Calculated properties

Bi2Sb2Se3Te3 in Cm, neutral interstitial O atom (O_i), 30-atom simulation cell, with respect to the elemental phases by PBE+D3 (remark: doubtful: it includes the strain energy of another functional's geometry) -> ΔE_f -0.26 eV
TaNbC2(11-20) slab in P-6m2, 7.3 Å slab by LDA -> γ_surf 2.71 J/m^2
spinel tritin tetranitride by r2SCAN -> length of lattice vector a 9.046 Å [experiment: a = 9.037 Å (powder, neutron diffraction)]
chalcopyrite CuGaSe2 in I-42d, (110) surface, 7.8 Å film by PBE (remark: doubtful: it includes the strain energy of another functional's geometry) -> γ_surf 0.29 J/m^2
L12 PdCu3(111) slab, 4.3 Å slab by PBE -> average nearest-neighbor distance ⟨d_NN⟩ 2.588 Å, film thickness measured between the outermost atomic centers 2.111 Å, shortest interatomic distance 2.579 Å
AgSe(010) slab in C2/c, 8.2 Å slab by LDA -> average nearest-neighbor distance ⟨d_NN⟩ 2.598 Å, film thickness measured between the outermost atomic centers 5.704 Å, shortest interatomic distance 2.581 Å
LiZnN in F-43m, (110) surface, 10.4 Å film by HSE06@PBE -> ionization potential (IP) 4.66 eV
ditantalum silicide in I4/mcm, neutral interstitial N atom (N_i), calculated in a cell of 24 atoms by r2SCAN -> largest atomic shift in the host crystal 0.080 Å